DFT results

crystal & symmetry & system & method & calculated energy band gap [eV] & measured \\
\hline
ordered K0.5Na0.5GaSi & P4mm & at the lattice parameters of KNaAl2Si2 & hybrid DFT (HSE06) & 0.0 & - \\
AgAlSeTe & Cc & - & hybrid DFT (HSE06) & 2.1 & - \\
MnFeCo2Ni8 & Fmm2 & - & rev-vdW-DF2 & 0.0 & - \\
LaTaNbCu2 & I-4m2 & on the lattice of LaTaNbIr2 & M11-L & 0.0 & - \\
ScGaSb2S6 & Pm & - & hybrid DFT (HSE06) & 1.5 & - \\
HgPbSe2 & P-4m2 & +1% biaxial strain in the (110) plane & LDA+SOC & 0.0 & - \\
VNb3C2N2 & P4/mmm & - & r2SCAN+SOC & 0.0 & - \\
wurtzite InAs & - & ε = +1.6% along [0001], all other strain components zero & rev-vdW-DF2 & 0.0 & InAs (wurtzite, P63mc): band gap 0.48 eV (nanostructure, 10 K, polarized photocurrent spectroscopy) \\
BaTiO3 & R-3 & - & hybrid DFT (HSE06) & 5.2 & BaTiO3 (P4mm): band gap 3.3 eV (n-type) \\
Ta2Mo3VC3 & P3m1 & at the lattice parameters of Ta2Nb3VC3 & hybrid DFT (HSE06) & 0.0 & - \\
fcc Pd & - & (110)-plane biaxial strain: -1.6% & AM05 & 0.0 & unstrained Pd (Fm-3m): band gap 0 eV (a metal, no gap) \\
AcZn2VN4 & I-42m & - & DFT (r2SCAN) & 1.4 & - \\